We ran AM05 on Bi2P2Te3 (C2/m) and found that its density of states within about 0.4 eV of the Fermi level is 0.298 states/eV per atom. We ran MS2 on S substituting for As (site 2 of 2) in In3NAs2 (P3m1) (12.5% S) and found that its density of states within about 0.4 eV of the Fermi level is 0.100 states/eV per atom. We ran AM05 on MnP-type PdSi (Pnma) and found that its density of states within about 0.4 eV of the Fermi level is 0.259 states/eV per atom. We ran TPSS on Cd2NiCoSb8 (P-1) and found that its density of states within about 0.4 eV of the Fermi level is 0.606 states/eV per atom. We ran PBE+rVV10L on V_Mg^0 (next to 6 Br) in FeMg2ClBr5 (P3m1) (36-atom simulation cell) and found that its density of states within about 0.4 eV of the Fermi level is 0.529 states/eV per atom, its spin polarisation near the Fermi level is -45.84 %, its net spin moment of the cell is 15.23 μB and its largest spin moment on one atom is 3.551 μB. When La substituting for Sr in β-SrSi2 (I41/amd) (1 in 10) is calculated with DFT-r2SCAN, the density of states within about 0.4 eV of the Fermi level is 0.266 states/eV per atom. When fluorite-type Al2Cu (Fm-3m) is calculated with DFT-PBEsol, the density of states within about 0.4 eV of the Fermi level is 0.276 states/eV per atom. Experiment gives Mn3As2 (C2/m) an ordered moment of 4.48 μB (for Mn, give or take 0.13, the largest of four Mn sites, at 3 K, by neutron diffraction, on a powder). We ran DFT-r2SCAN on Mn3As2 (C2/m) and found that its density of states within about 0.4 eV of the Fermi level is 0.599 states/eV per atom, its spin polarisation near the Fermi level is -26.38 % and its largest spin moment on one atom is 3.986 μB. We ran DFT (LDA) on TaMo3Se8 (P-6m2) and found that its density of states within about 0.4 eV of the Fermi level is 0.201 states/eV per atom. We ran DFT-PBEsol on Mo substituting for Ti in TiAl2 (Cmmm) (1 in 12) and found that its density of states within about 0.4 eV of the Fermi level is 0.500 states/eV per atom. When Ta_W^0 in WTa7 (Im-3m) (32-atom simulation cell) is calculated with DFT-PBE, the density of states within about 0.4 eV of the Fermi level is 1.214 states/eV per atom. When Cd_Ga in GaPd5As (P4/mmm) (sublattice concentration 1/4) is calculated with DFT-PBE, the density of states within about 0.4 eV of the Fermi level is 0.211 states/eV per atom. As measured, AlMn2B2 (Cmmm) has an ordered moment of 0.71 μB (for Mn, 1.6 K, neutron powder diffraction). When AlMn2B2 MAB phase (Cmmm) is calculated with DFT-PBEsol, the density of states within about 0.4 eV of the Fermi level is 0.599 states/eV per atom, the spin polarisation near the Fermi level is 13.69 % and the largest spin moment on one atom is 0.346 μB. We ran MS2 on Ta_Nb in AlRu2Nb (Fm-3m) (sublattice concentration 1/8) and found that its density of states within about 0.4 eV of the Fermi level is 0.069 states/eV per atom. When Cu_Ag in Al3Ag (Cmmm) (sublattice concentration 1/8) is calculated with DFT-r2SCAN, the density of states within about 0.4 eV of the Fermi level is 0.342 states/eV per atom. We ran DFT-PBEsol on Al_Co in NiCo3Si8 (Pm-3m) (sublattice concentration 1/6) and found that its density of states within about 0.4 eV of the Fermi level is 0.242 states/eV per atom. When Zn_Al (next to 6 Al, 3 Ta and 3 Ti) in Al2TaTi5C4 (P3m1) (with 25% zinc) is calculated with PW91, the density of states within about 0.4 eV of the Fermi level is 0.349 states/eV per atom. We ran DFT-r2SCAN on SnSi3C2Ge2 (Pm) and found that its density of states within about 0.4 eV of the Fermi level is 0.045 states/eV per atom. When Ge substituting for Si in YRu2Si2 (I4/mmm) (1 in 10) is calculated with DFT-PBEsol, the density of states within about 0.4 eV of the Fermi level is 0.521 states/eV per atom. We ran PBE+D3 on Li_i^0 in Ag2Ba2CS (P-6m2) (24-atom simulation cell) (remark: doubtful) and found that its density of states within about 0.4 eV of the Fermi level is 0.254 states/eV per atom. When a neutral Zn-on-Ag antisite in Ag3Zn (Pm-3m) (32-atom cell) is calculated with DFT-PBE, the density of states within about 0.4 eV of the Fermi level is 0.278 states/eV per atom. When As_C^0 in Nb2CAs MAX phase (P63/mmc) (32-atom simulation cell) is calculated with DFT-r2SCAN, the density of states within about 0.4 eV of the Fermi level is 0.346 states/eV per atom. We ran DFT-PBEsol on Sn_Si in tetragonal WSi2 (doped with 25% tin and biaxially strained by +2% in the (001) plane) and found that its density of states within about 0.4 eV of the Fermi level is 0.180 states/eV per atom. We ran DFT-PBE on Ga_Si (next to 1 Ge and 3 Si) in Si2CGe (P3m1) (with 5.56% gallium) and found that its density of states within about 0.4 eV of the Fermi level is 0.155 states/eV per atom. When Zn substituting for Si (site 4 of 4) in HfTiIr2Si4 (Pm) (under +2% of biaxial strain in the (001) plane (on the ordered crystal's own axes), 12.5% Zn) is calculated with DFT-PBEsol, the density of states within about 0.4 eV of the Fermi level is 0.505 states/eV per atom. We ran DFT-PBE on ScHf3 (P63/mmc) and found that its density of states within about 0.4 eV of the Fermi level is 0.906 states/eV per atom. We ran DFT-PBEsol on Sb_C in CSi3 (R3m) (sublattice concentration 1/7) and found that its density of states within about 0.4 eV of the Fermi level is 0.200 states/eV per atom. We ran PBE+D3(BJ) on a neutral Se vacancy (next to 3 Nb) in YNbSe4 (P-6m2) (24-atom cell) (remark: doubtful) and found that its density of states within about 0.4 eV of the Fermi level is 0.645 states/eV per atom. When RuTiCa2O6 (P4/mmm) is calculated with r2SCAN+rVV10, the density of states within about 0.4 eV of the Fermi level is 0.262 states/eV per atom, the spin polarisation near the Fermi level is -14.88 % and the largest spin moment on one atom is 0.694 μB. When B_i^0 in MoTiN2 (P-3m1) (36-atom simulation cell) is calculated with DFT-PBEsol, the density of states within about 0.4 eV of the Fermi level is 0.300 states/eV per atom. When Fe_Ni^0 (site 2 of 5) in Ni8CoFe3 (P2/m) (24-atom simulation cell) is calculated with DFT (LDA), the density of states within about 0.4 eV of the Fermi level is 0.908 states/eV per atom, the spin polarisation near the Fermi level is -40.75 %, the net spin moment of the cell is 30.42 μB and the largest spin moment on one atom is 2.632 μB. When V_Os^0 in pyrite-type OsSe2 (24-atom simulation cell) is calculated with DFT-PBEsol (remark: doubtful), the density of states within about 0.4 eV of the Fermi level is 0.351 states/eV per atom.